Computed values

* α-Mg3Bi2 (P-3m1): r2SCAN calculated bandgap energy 0.33 eV [experimental value: Mg3Bi2 (amorphous): band gap = 0.15 eV (film)]
* CdInTeSe (P4/mmm), +1.5% uniaxial strain along [110]: PBE+rVV10L calculated bandgap energy 0.00 eV
* Zr5Sn3O (P6_3/mcm): r2SCAN calculated bandgap energy 0.00 eV
* t-Te, +0.5% uniaxial strain along [1-100]: PBE+D3(BJ) (remark: doubtful) avg. NN distance r_NN 2.913 angstrom, distance from tellurium to the closest atom in its first coordination shell 2.912 angstrom, maximum distance from Te to its first-shell neighbors 2.914 angstrom
* Ir2PtNiSi4 (Pm), -1% biaxial strain in the (001) plane: PBEsol maximum distance from Si to its first-shell neighbors 2.767 angstrom, strain along the (001) plane normal 0.915 %
* GeSi3 (P-4m2): PET-OMAD-S (machine-learned potential) lowest optical phonon frequency at Γ (imaginary shown as negative) 114.4 cm⁻¹
* MgZn7O8 (Cm): PBEsol volume per atom 11.9 Å^3/atom
* W3Mo (P2/m), -0.8% biaxial strain in the (100) plane: EAM (force field) strain energy per atom 3.423 meV/atom, mean in-plane normal stress in the tension-positive convention -4.349 GPa
* Cu2NF (P-4m2): r²SCAN+D3(BJ) mean density of states in a window of roughly ±0.2 eV centred on E_F 0.327 states/eV per atom, mean Fermi speed 3.544 10⁵ m/s
* InSb (F-43m), on the lattice of GaSb: PBEsol avg. NN distance r_NN 2.646 angstrom, average In-site bond length (4 nearest neighbors) 2.646 angstrom
* SnAsGe2 (Pmm2), at 4 GPa: PBEsol calculated bandgap energy 0.00 eV
* VNiSi (F-43m): PET-OMat-S (machine-learned potential) longitudinal wave speed c_L in a polycrystal 6.752 km s⁻¹, transverse acoustic velocity v_T in polycrystalline form 3.600 km s⁻¹, Debye temperature Θ_D from the average sound velocity 501.3 K
* LiMg6MnO8 (P4/mmm): PET-OMat-S (machine-learned potential) volume per atom 9.6 Å^3/atom
* SrPt2BiP (I4mm): LDA mean density of states in a window of roughly ±0.2 eV centred on E_F 0.519 states/eV per atom
* enargite Cu3AsS4, -0.8% biaxial strain in the (001) plane: PBE volume per atom 18.5 Å^3/atom [experimental value: unstrained Cu3AsS4 (Pmn21): volume = 18.27 Å³/atom (diffraction)]
* K2NiS2O6 (R-3m): PBE+U formation energy -1.86 eV per atom